Computed values

[PBE] orthorhombic Cs₂FeAlO₄ (#31): volume = 18.4 Å³ per atom
[r2SCAN+U] monoclinic lanthanum manganite (#15): volume = 12.1 Å³ per atom [lab value: LaMnO3 (Pnma): volume = 12.24 Å³/atom (298 K, diffraction)]
[r²SCAN] SrAl2NF5 (Immm): volume = 12.6 Å³ per atom
[PBE] AlTaO4 (P2/c): volume = 11.7 Å³ per atom [lab value: AlTaO4 (C2/m): volume = 11.73 Å³/atom (diffraction)]
[vdW-DF-cx] beta-copper(I) iodide (#164): volume = 25.8 Å³ per atom [lab value: CuI (F-43m): volume = 27.74 Å³/atom (diffraction)]
[r²SCAN] hexagonal RbSnIO₆ (#182): volume = 17.1 Å³ per atom
[vdW-DF-cx] tetragonal thorium nitride bromide (#129): volume = 20.7 Å³ per atom
[r²SCAN] tetragonal CaEu₄Cl₄F₆ (#139): volume = 18.2 Å³ per atom
[r²SCAN] orthorhombic Sr₄CaPtIn₂ (#69): volume = 35.3 Å³ per atom
[r²SCAN] Cs3YF6 (P21/c): volume = 23.8 Å³ per atom [lab value: Cs3YF6 (I4/mmm): volume = 23.21 Å³/atom (diffraction)]
[r²SCAN] tetragonal Fe₇RhN (#119): volume = 11.7 Å³ per atom
[PBE] tetragonal EuGa₄ (#139): volume = 20.8 Å³ per atom [lab value: volume = 20.94 Å³/atom (diffraction)]
[r2SCAN+rVV10] orthorhombic Cs₂KCdCl₅ (#25): volume = 34.0 Å³ per atom
[r2SCAN+U] Ac2NiMnO6 (I4/mmm): volume = 12.1 Å³ per atom
[r²SCAN] orthorhombic silver nitrate (#62): volume = 12.9 Å³ per atom [lab value: AgNO3 (Pbca): volume = 12.97 Å³/atom (diffraction)]
[r²SCAN] SnBi2 (R-3m): volume = 38.8 Å³ per atom
[r²SCAN] monoclinic NaWSbO₆ (#7): volume = 12.2 Å³ per atom
[PBE] ScNbCo2Sb2 (I-42d): volume = 18.1 Å³ per atom
[r2SCANh] orthorhombic MgSnP₂ (#65): volume = 26.2 Å³ per atom
[HSEsol] triclinic ordered Sr₀.₅Ca₀.₅PSe₃ (#2): volume = 25.3 Å³ per atom
[r2SCAN+U] orthorhombic RbNiPdF₅ (#47): volume = 16.2 Å³ per atom
[r2SCAN+U+rVV10] rhombohedral VReBr₆ (#146): volume = 27.4 Å³ per atom
[r2SCAN+rVV10] Ba2Ca(BO3)2 (C2/m): volume = 13.6 Å³ per atom [lab value: volume = 13.76 Å³/atom (diffraction)]
[r2SCAN+rVV10] tetragonal NaTl₂VSe₄ (#121): volume = 28.9 Å³ per atom